Computed values

Q: What does hybrid DFT (HSE06) give for LiNb3O8 [P2_1/c]?
A: The calculated bandgap energy is 4.63 eV.
In the lab, it shows a band gap of 3.89 eV (powder, optical absorption edge).

Task: estimate the hybrid DFT (HSE06) result for Ge6SnSi3C6 [Pm] (+2% biaxial strain in the (001) plane, other dimensions held).
Answer: calculated bandgap energy 0.82 eV